Calculated properties

1. PtGe3P2 (P1): r²SCAN K/μ 1.47, compressional wave velocity 5.55 km/s, shear-wave speed cs 3.32 km/s, average speed of sound 3.67 km/s, ΘD 413 K, minimal lattice thermal conductivity (k_min) 0.97 W m-1 K-1
2. La4CBi2 (I4/mmm): r2SCAN+rVV10 density of states at the Fermi energy including spin-orbit interaction 0.78 per eV per atom
3. BaNiSn3 (#31): r²SCAN mean atoms-in-molecules (AIM) basin volume for Ba 27.6 Å^3, mean atoms-in-molecules (AIM) basin volume for Ni 17.5 Å^3, mean atoms-in-molecules (AIM) basin volume for Sn 30.4 Å^3
4. Ho5Au2Sb (#140): r²SCAN lightness in the CIE L*a*b* color space 74, CIELAB a* (+ red, − green) 3, CIELAB b* (+ yellow, − blue) 7, chroma in the CIE L*a*b* colour space 8
5. WMnRh2 (#139): r²SCAN bandgap calculated with spin–orbit coupling (SOC) 0.00 eV
6. YScRuSi2 (#119): r²SCAN lightness in the CIE L*a*b* color space 77, CIELAB a* (+ red, − green) 1, CIELAB b* (+ yellow, − blue) 3, chroma in the CIE L*a*b* colour space 3
7. Y2Mg2Zn15 (#166): r²SCAN resistivity × MFP, worst axis 21.1 ×10⁻¹⁶ Ω m²
8. Ba2Pt4AuAs3 (#115): r²SCAN unscreened free-carrier plasma energy ħω_p 3.91 eV, lowest principal unscreened plasma frequency 2.68 eV, first (lowest) plasmon energy 12.47 eV, absorptance averaged over the solar spectrum in the opaque limit 49 %, T_lum (film thickness 10 nm) 30 %, spectral width of the indefinite-permittivity range 0.00 eV
9. RbTaH2Cl8 (#2): r2SCAN+rVV10 Ta quadrupolar coupling magnitude 245 MHz, highest Ta NQR frequency 47.6 MHz, principal component of the electric field gradient at the hydrogen site 2.17 ×10²¹ V/m², asymmetry parameter η of the H EFG tensor 0.01, H quadrupolar coupling magnitude 0.150 MHz, highest H NQR frequency 0.113 MHz
10. C4H12F3FeN2O4S (P-1): r2SCAN+rVV10 E_form -0.88 eV/atom
11. Zr2Rh2BiSb (Pm): r²SCAN splitting of the top two valence bands 0.00 eV
12. YSc5Al3 (#193): r²SCAN Y 4d orbital occupancy per atom 2.2, yttrium 4d band centre (filled states only, Fermi level at zero) -1.54 eV, Sc 3d orbital occupancy per atom 1.8, scandium 3d band centre (filled states only, Fermi level at zero) -1.25 eV, Al 3p orbital occupancy per atom 2.7, aluminum 3p band centre (filled states only, Fermi level at zero) -1.76 eV
13. Ba2SeF2 (#139): r2SCAN+rVV10 single-crystal elastic constant C11 95.4 GPa, single-crystal elastic constant C12 20.7 GPa, single-crystal elastic constant C13 31.1 GPa, single-crystal elastic constant C33 83.5 GPa, single-crystal elastic constant C44 17.2 GPa, single-crystal elastic constant C66 18.3 GPa
14. Y2Zn3Ga5 (Ibam): r²SCAN PDOS(EF) of yttrium 4d orbitals per eV per atom of Y 0.45, PDOS(EF) of zinc 3d orbitals per eV per atom of Zn 0.011, PDOS(EF) of gallium 4s orbitals per eV per atom of Ga 0.061, PDOS(EF) of gallium 4p orbitals per eV per atom of Ga 0.17
15. BaGdO3 (#167): r²SCAN unscreened free-carrier plasma energy ħω_p 3.04 eV, first (lowest) plasmon energy 2.31 eV, width of the transparent window on the high-energy side of the plasmon 3.47 eV, −ε′/ε″ (633 nm) 1.0, absorptance averaged over the solar spectrum in the opaque limit 52 %, T_lum (film thickness 10 nm) 93 %
16. Ru2O2F3 (#15): r²SCAN Ru 4d orbital occupancy per atom 6.0, mean energy of the filled ruthenium 4d states measured from the valence band edge -3.58 eV, O 2p orbital occupancy per atom 4.7, mean energy of the filled oxygen 2p states measured from the valence band edge -5.81 eV, F 2p orbital occupancy per atom 5.5, mean energy of the filled fluorine 2p states measured from the valence band edge -5.68 eV
17. KBN2H6 (P21): r2SCAN+rVV10 N–H nearest-neighbor distance 1.02 angstrom, B–H nearest-neighbor distance 1.23 angstrom, K–H nearest-neighbor distance 2.71 angstrom
18. C13H17BCl2N2 (Cc): r2SCAN+rVV10 shifted to the HSE06 gap n∞ 1.72, optical permittivity ε_opt 2.96, n at 589 nm 1.75, long-wavelength birefringence 0.127, birefringence Δn at 589 nm 0.140, Abbe number Vd 30
19. CaSc3Pt4 (#123): r²SCAN E_form -1.24 eV/atom
20. Cs6H2Br3Cl (#12): r2SCAN+rVV10 shifted to the HSE06 gap n∞ 1.63, optical permittivity ε_opt 2.67, n at 589 nm 1.66, long-wavelength birefringence 0.006, birefringence Δn at 589 nm 0.007, Abbe number Vd 29
21. VZn3 (#166): r²SCAN average volume per atom 13.9 A^3/atom [measured: VZn3 (Pm-3m): volume 14.24 Å³/atom (diffraction)]
22. Tl3La3US8 (#166): r2SCAN+rVV10 U 6d orbital occupancy per atom 2.3, U 5f orbital occupancy per atom 2.8, mean energy of the filled uranium 5f states measured from the valence band edge -0.74 eV, S 3p orbital occupancy per atom 4.6, mean energy of the filled sulfur 3p states measured from the valence band edge -2.63 eV
23. Cu2NiSiO5 (#12): HSE06 theoretical minimum vertical gap between the valence and conduction bands 3.60 eV
24. PdAuSn2 (#164): r²SCAN E_form -0.33 eV/atom